Simulation summary

At the hybrid DFT (HSE06) level, In6P3AsSb2 (P3m1, No. 156) (under uniaxial strain of -1.5% in the [1-100] direction) shows a computed bandgap energy of 0.00 eV.

According to hybrid DFT (HSE06), MgTl2SiSe4 (I-42m, No. 121) has a computed bandgap energy of 1.22 eV.

At the sX-LDA level, HgGaS2 (I4/mcm, No. 140) (at the lattice parameters of InGaS2) shows a computed bandgap energy of 0.00 eV.

According to EV93, zinc blende boron monophosphide (F-43m, No. 216) (strained +1.5% in shear between [001] and [110]) has a computed bandgap energy of 1.32 eV. Experimentally, unstrained BP (F-43m) has a band gap of 2.0 eV (300 K).

According to DFT (PBEsol), Cd2MgSTe2 (Imm2) has a computed bandgap energy of 0.91 eV.

At the DFT-LDA level, LaPdInGa2 (I-4m2, No. 119) shows a computed bandgap energy of 0.00 eV.

At the DFT-LDA level, CsCl-type potassium hydride (-1.2% equibiaxial strain in (001)) shows a computed bandgap energy of 1.92 eV.

According to r2SCAN+D4, BaMg4O5 (C2/m) has a computed bandgap energy of 3.22 eV.